First-principles data

Mo substituting for Mn in Mn2AlB2 MAB phase (space group Cmmm) (1 in 10) was studied in PBE, where its DOS within ~0.4 eV of E_F equals 0.558 states/eV per atom, its degree of spin polarisation around E_F equals 23.19 %, its net μ_spin per cell equals 3.56 Bohr magnetons and its maximum local spin moment equals 0.591 Bohr magnetons.

Within LDA, Cl₂Co (space group P3̄m1) is found to have a maximum local spin moment of 2.401 Bohr magnetons. Experimentally, Cl2Co (rhombohedral, R-3m) has an ordered moment of 3.1 μB (for Co, neutron diffraction).

The F_{O} defect (next to 4 Mg and 2 Zn) in Mg₅O₆Zn (space group C2/m) (1 of 12 replaced) was studied in r2SCAN, where its substitution energy E_sub equals 2.07 eV.

Within MEAM (force field), Pt is found to have a bulk modulus B of 289 GPa. Measurements on Pt (Fm-3m) find a bulk modulus of 277 GPa (298 K).

A (001) slab of Nb₂Si₆V (space group C222) (6.5-Å-thick slab) was studied in r2SCAN (remark: doubtful: it includes the strain energy of another functional's geometry), where its surface energy per unit area equals 2.27 J m⁻².

Within LDA, GaBAl2As2Sb2 (space group Cm) is found to have a ΔE_mix vs. Cm GaAlAsSb and Cm BAlAsSb of -27.98 meV per atom.

A (001) slab of FLi (4.0-Å-thick slab) was studied in HSE06@PBE, where its E_vac − E_CBM equals 0.77 eV. Measurements on FLi (Fm-3m) find an electron affinity of 1 eV (nanostructure, 15 nm nanocrystalline film on Si(001), not epitaxial, (e).

Within r2SCAN, a (100) slab of Al₃Hf₂ (space group Fdd2) (9.5-Å-thick slab) is found to have an avg. NN distance r_NN of 2.710 Å, a height difference between the highest and lowest nuclei in the film of 8.467 Å and a minimum nearest-neighbour distance of 2.621 Å.

The F_{O} defect (site 5 of 5) in Al₂GeO₇Si (space group Cm) (14.3% F doping) was studied in HSE06@PBE (remark: doubtful: differences from other cells or methods may come from unequal k-meshes, smearings or other settings), where its maximum local spin moment equals 0.244 Bohr magnetons.

The V_{Ga} (q = 0) defect (6-fold site) in AlGaO₃ (space group R3) (periodic cell with 40 atoms) was studied in LDA, where its net μ_spin per cell equals 3 Bohr magnetons and its maximum local spin moment equals 0.323 Bohr magnetons.

Cd2ZnSTe2 (space group Imm2) was studied in PBE0@PBE, where its calculated minimum vertical band gap equals 2.140 eV.

Within revPBE, a (110) slab of InP (12.5-Å-thick slab) is found to have a calculated minimum vertical band gap of 1.226 eV. Experimentally, bulk InP (sphalerite, F-43m) has a band gap of 1.3 eV.

Within r2SCAN, the V_{In} (q = 0) defect (site 2 of 2) in GaIn₂Sb₃ (space group P3m1) (periodic cell with 24 atoms) is found to have an avg. 1NN radial relaxation around the defect (+ outward, − inward) of -0.316 Å and a greatest distance moved by any host atom of 0.341 Å.

A (001)-cut slab of CoPt (film thickness ~9 Å, {311}-oriented with respect to the parent cubic axes, Ni in place of the outermost Pt) was studied in PBEsol, where its avg. NN distance r_NN equals 2.405 Å, its thickness d from the bottommost to the topmost atom equals 6.557 Å and its d_NN between a substituted site and the rest of the film equals 2.348 Å.

Within vdW-DF2, a (101̄0) slab of CoRh (space group P6₃/mmc) (4.5-Å-thick slab) (remark: doubtful: it includes the strain energy of another functional's geometry) is found to have a surface energy per unit area of 1.57 J m⁻².

The Au_{Ag} defect in AgIn₂Na₃ (space group Fd3̄m) (1 of 4 replaced) was studied in r2SCAN, where its unit-cell edge length a equals 13.61 Å, its avg. dopant–NN distance (6 neighbors) equals 2.920 Å and its change in average atomic volume equals -0.601 %.

A (010) slab of NbO₄Ti (space group Pnc2) (7.0-Å-thick slab) was studied in PBEsol, where its DOS within ~0.2 eV of E_F equals 0.427 states/eV per atom and its maximum local spin moment equals 0.005 Bohr magnetons.

Within HSE06, Al₄InN₆Sc (space group P3m1) is found to have a calculated width of the largest electronic gap close to E_F of 2.800 eV and a calculated E_gap (HOMO-LUMO) of 2.800 eV.

Within optB88-vdW, Ta2O5 (space group Cmmm) is found to have a calculated minimum vertical band gap of 2.867 eV. In the lab, Ta2O5 (Amm2) shows a band gap of 4.0 eV (powder, diffuse reflectance).

A (112̄0) slab of ordered Hg₀.₅Zn₀.₅Te (space group R3m) (4.4-Å-thick slab) was studied in r2SCAN, where its E_vac − E_CBM equals 3.53 eV.

Within PBEsol, a (112̄0) slab of AsBiGaIn (space group R3m) (4.4-Å-thick slab) is found to have an avg. NN distance r_NN of 2.537 Å, a height difference between the highest and lowest nuclei in the film of 3.021 Å and a minimum nearest-neighbour distance of 2.428 Å.

The (101) surface of Zn2GeS4 (space group I-42m) (9.3 Å film) was studied in LDA, where its surface energy per unit area equals 0.50 J m⁻².

Within r2SCAN, a (110) slab of FeNi₂Pt (space group Pmmm) (6.4-Å-thick slab) is found to have a calculated energy gap of 0.00 eV.

Within r2SCAN, the Sn_{Al} defect (site 1 of 2) in Al₂As₅In₄Sb (space group P1) (1 of 4 replaced) (remark: doubtful) is found to have a substitution energy E_sub of 1.30 eV.

Within r2SCAN, α-PbO2-type GeO2 (space group Pbcn) is found to have a unit-cell edge length a of 4.317 Å, a lattice constant b of 5.331 Å and a lattice constant c of 4.782 Å.

Within HSEsol, a (100) slab of Hf₂KLaO₆ (space group Imm2) (11.7-Å-thick slab) is found to have a calculated minimum vertical band gap of 5.322 eV.

Within r2SCAN, a (111) slab of antifluorite BBe₂ (10.6-Å-thick slab) is found to have a DOS within ~0.2 eV of E_F of 0.293 states/eV per atom.

Ge₂O₆Ti (space group C2) was studied in SevenNet-l3i5 (machine-learned potential), where its formation enthalpy equals -2.09 eV per atom.

Within r2SCAN+D3(BJ)-ATM, a (010) slab of β-NOTa (10.1-Å-thick slab) is found to have an ionization energy of 3.17 eV.

Within PBEsol, a (100) slab of CuNaSe (space group P4/nmm) (8.1-Å-thick slab) is found to have a surface energy per unit area of 0.44 J m⁻².

Within r2SCAN, the Siᵢ (q = 0) defect in C₄Si₂Ta₃Ti₃ (space group P3m1) (periodic cell with 48 atoms) is found to have a DOS within ~0.4 eV of E_F of 0.373 states/eV per atom.

Within PBE, the S_{P} defect in ordered InAs₀.₇₅P₀.₂₅ (space group P4̄2m) (+1.6% biaxial strain in the (001) plane, 1/4 doping) is found to have a unit-cell edge length a of 6.231 Å, a lattice constant c of 6.072 Å, an avg. dopant–NN distance (4 neighbors) of 2.721 Å and a change in average atomic volume of 0.809 %.